Calculated properties

PtSi2Zr in Pmn21, no. 31 by DFT-r2SCAN (remark: doubtful: it includes the strain energy of another functional's geometry) → ΔEf -0.71 eV per atom
Mg3Sb2 in P-3m1, Ag substituting for Mg (7-fold site), 1 in 18 by DFT-PBEsol → cell length a 4.530 angstrom, lattice constant c 7.193 angstrom, avg. dopant–NN distance (7 neighbors) 2.889 angstrom, ΔV_atom/V_atom -0.927 %
BaTl2 in P63/mmc, no. 194, (10-10) surface plane, 4.5 Å film by DFT-PBEsol → density of states within about 0.2 eV of the Fermi energy 1.325 states/eV per atom
AgCoIn4Ni5Pd in Pmm2, no. 25 by DFT (LDA) → net spin moment 0.09 μB per atom
L12 Fe3Ga in Pm-3m by DFT (LDA) → mean atomic volume 11.2 Å³ per atom [expt.: volume = 12.45 Å³/atom (diffraction)]
hcp Co, (10-10) surface plane, 13.0 Å film by SevenNet-l3i5 (machine-learned potential) → specific surface energy 1.95 J/m^2 [expt.: Co (β (HCP), P63/mmc): mean surface energy = 2.1 J/m²]
diamond cubic Si in Fd-3m, (110) surface, 7.7 Å film, hydrogen-capped by rev-vdW-DF2 → calculated electronic band gap 1.23 eV [expt.: bulk Si (diamond structure, Fd-3m): band gap = 1.12 eV]
α-Al2O3 in R-3c by DFT-PBE → ΔEf -3.02 eV per atom [expt.: formation enthalpy = -1669.8 kJ/mol (α, 298 K)]
O4SSn in Pnma, no. 62, 2D form, 1 layer by HSE06@PBE → electron affinity 3.37 eV
GeSi in Cm, no. 8 by DFT-PBEsol → cell length a 20.41 angstrom, b 3.932 angstrom, lattice constant c 5.554 angstrom, β angle of the conventional unit cell 105.7 deg
CdLu2S4 in I41/amd, no. 141, hafnium on the lutetium site, 1 in 8 by DFT-PBEsol → calculated largest Eg near the Fermi energy 0.952 eV, calculated E_LUMO − E_HOMO 0.000 eV [expt.: undoped CdLu2S4 (Fd-3m): band gap = 2.5 eV (powder, 300 K, optical)]
zircon-type BNbO4, (110) surface plane, 4.4 Å film by HSE06@PBE → VBM depth below vacuum 8.99 eV
corundum-type Ti2O3 in R-3c, (0001) surface, 6.9 Å film by DFT-PBEsol → specific surface energy 1.85 J/m^2
O3PbV in P4mm, no. 99, hydrogen on the oxygen site (1-fold site), 1 in 18 by DFT-PBEsol → substitution energy 3.79 eV
AsBiSeTe2 in R3m, no. 160, 2D form, 1 layer by HSE06@PBE (remark: doubtful) → electron affinity 4.20 eV
GeO4Si in P-421m, no. 113, (100) surface plane, 6.5 Å film by DFT-PBEsol → electron affinity 5.61 eV